We ran DFT-PBEsol on WTiO<sub>4</sub> in Imm2 (under biaxial strain of +2.4% in the (001) plane) and found that its V/N is 16 Å³ per atom.

When ErTaC<sub>2</sub> in R-3m is calculated with DFT-PBEsol, the electronic density of states near the Fermi level (within about 0.2 eV) is 1.504 states/eV per atom, the average electron speed at the Fermi level is 1.011 10⁵ m/s, the near-E<sub>F</sub> spin polarization is -87.13 % and the highest spin moment of any atom is 2.733 μB.

When Pd<sub>3</sub>Co<sub>3</sub>Si<sub>2</sub>Ge in Pm (+2.25% shear deformation between [001] and [010]) is calculated with DFT-PBEsol, the net magnetization is 0.2 μB/atom.

When WSiO4 in F-43m is calculated with DFT-PBE, the ΔE<sub>f</sub> is -1.8 eV per atom.

We ran vdW-DF-cx on Sr2ZnMoO6 in Fm-3m (at 2 GPa) and found that its theoretical E<sub>g</sub> (direct) is 2.309 eV.

We ran DFT-PBEsol on HfTaNb<sub>2</sub>N<sub>4</sub> in P3m1 and found that its ρ<sub>calc</sub> is 11.72 g/cm³, its mean nearest-neighbour distance is 2.193 Å, its cell parameter a is 2.987 Å, its lattice constant c is 11.03 Å and its Hf-site bond length averaged over the 6 nearest neighbours is 2.240 Å.

When F6RuTl3 in #225 is calculated with DFT-PBE, the V/N is 20 Å³ per atom.

We ran DFT (r2SCAN) on C54-titanium disilicide and found that its electronic density of states near the Fermi level (within about 0.2 eV) is 0.334 states/eV per atom.

When HfZrN2 in C2/m (-3% uniaxial strain along [001]) is calculated with DFT-PBE, the V/N is 12 Å³ per atom.

We ran PBE+D3(BJ) on GeSSe in P3m1 and found that its shear modulus (VRH average) is 21.13 GPa, its Hill-averaged Young's modulus is 53.67 GPa, its stiffness matrix element C12 is 44.15 GPa, its stiffness matrix element C13 is 17.16 GPa, its stiffness matrix element C33 is 32.60 GPa and its stiffness matrix element C44 is 11.01 GPa.

When cubic RbPbI3 in Pm-3m (on the lattice of CsPbI3) is calculated with PBEsol0, the theoretical band gap is 2.5 eV.

When MnCoF<sub>4</sub> in Cmmm is calculated with DFT-PBEsol, the electronic density of states near the Fermi level (within about 0.2 eV) is 0.488 states/eV per atom, the near-E<sub>F</sub> spin polarization is 100 % and the highest spin moment of any atom is 4.479 μB.

We ran DFT-PBEsol on Nb2O5 in I4/mmm (at 2 GPa) and found that its V/N is 18 Å³ per atom. In experiments on Nb2O5 (C2/c) at ambient pressure, the volume is 11.91 Å³/atom (diffraction).

When ordered Zr<sub>0.75</sub>Hf<sub>0.25</sub>O<sub>2</sub> in P-4m2 (under biaxial strain of +1.5% in the (110) plane) is calculated with DFT-PBEsol, the cell parameter a is 3.590 Å, the lattice constant c is 10.48 Å, the ρ<sub>calc</sub> is 7.131 g/cm³, the mean nearest-neighbour distance is 2.068 Å, the minimum distance from O to its nearest neighbors is 2.068 Å and the longest O–neighbour distance in the first coordination sphere is 2.070 Å.

We ran DFT-PBEsol on TiC<sub>2</sub>O<sub>6</sub> in C2 (remark: doubtful) and found that its electron band mass is 3.95 m_e.

When ordered In<sub>0.75</sub>Ga<sub>0.25</sub>Te<sub>0.5</sub>Se<sub>0.5</sub> in P3m1 (-1% strain applied along the [1-100] axis) is calculated with r2SCAN+D3(BJ), the m<sub>h</sub>* (harmonic average over directions) is 0.205 m_e, the strain energy is 0.603 meV per atom and the stress along the uniaxial loading direction (positive for tension) is -0.575 GPa.

When GeTe in P63mc is calculated with DFT (r2SCAN), the energy relative to the rock-salt phase is 128.0 meV per atom.

We ran rVV10 on NaLi<sub>2</sub>CuMoSe<sub>4</sub> in P-42m (remark: not the ground state) and found that its theoretical band gap is 0.0 eV.

We ran TPSS on δ-titanium nitride and found that its V/N is 10 Å³ per atom. In the lab, it shows a volume of 9.49 Å³/atom (diffraction).

When a two-dimensional structure of ordered Hf<sub>0.5</sub>Zr<sub>0.5</sub>S<sub>2</sub> (using the HfTiS<sub>4</sub> cell parameters) is calculated with DFT-PBE, the E<sub>vac</sub> − E<sub>CBM</sub> is 5.4 eV.

We ran EAM (force field) on ordered W<sub>0.5</sub>Mo<sub>0.5</sub> in Cmmm (under biaxial strain of -3% in the (100) plane) and found that its strain energy is 47.81 meV per atom and its average in-plane stress (tensile positive) is -16.12 GPa.

When ordered ZnS<sub>0.75</sub>Se<sub>0.25</sub> in Pm is calculated with Stillinger-Weber (force field), the V/N is 21 Å³ per atom.

We ran DFT-PBE on K<sub>2</sub>InCoF<sub>6</sub> in Fm-3m and found that its ρ<sub>calc</sub> is 3.768 g/cm³ and its cell parameter a is 8.641 Å.

We ran DFT-PBE on Au<sub>2</sub>Si in Fd-3m and found that its ρ<sub>calc</sub> is 12.00 g/cm³, its mean nearest-neighbour distance is 2.901 Å, its cell parameter a is 7.760 Å and its Si-site bond length averaged over the 16 nearest neighbours is 3.253 Å.

We ran DFT-PBEsol on RuRhCo<sub>2</sub> in Cmmm (under biaxial strain of +0.8% in the (001) plane) and found that its electronic density of states near the Fermi level (within about 0.2 eV) is 1.374 states/eV per atom, its average electron speed at the Fermi level is 3.530 10⁵ m/s, its near-E<sub>F</sub> spin polarization is -0.71 %, its highest spin moment of any atom is 0.897 μB, its strain energy is 2.460 meV per atom and its average in-plane stress (tensile positive) is 4.295 GPa.

We ran DFT-PBE on Zn3InGaO6 in R3m (+1% uniaxial strain along [0001]) and found that its mean ε<sub>trans</sub> is -0.299 %.

When ordered In<sub>0.25</sub>Ga<sub>0.75</sub>N in Pm (-2% strain applied along the [010] axis) is calculated with GFN1-xTB (tight binding), the strain energy is 2.171 meV per atom and the stress along the uniaxial loading direction (positive for tension) is -2.540 GPa.

We ran DFT-PBEsol on ordered Mg<sub>2</sub>Ge<sub>0.5</sub>Si<sub>0.5</sub>O<sub>4</sub> in P3m1 and found that its theoretical E<sub>g</sub> (direct) is 3.908 eV.

We ran DFT-PBE on GaBSb2 in R3m and found that its V/N is 24 Å³ per atom.

We ran DFT (r2SCAN) on Ru<sub>4</sub>RhCoAl<sub>6</sub> in P4mm (under biaxial strain of +2.25% in the (001) plane) and found that its V/N is 13 Å³ per atom.

We ran PET-OMat-S (machine-learned potential) on In<sub>3</sub>AlGa<sub>2</sub>P<sub>6</sub> in P31m (under biaxial strain of +1% in the (0001) plane) and found that its strain energy is 2.150 meV per atom and its average in-plane stress (tensile positive) is 1.444 GPa.

We ran DFT (LDA) on CuGaSe2 in P4/mmm and found that its electronic density of states near the Fermi level (within about 0.2 eV) is 0.387 states/eV per atom, its average electron speed at the Fermi level is 7.828 10⁵ m/s and its ΔE relative to I-42d is 202.1 meV per atom.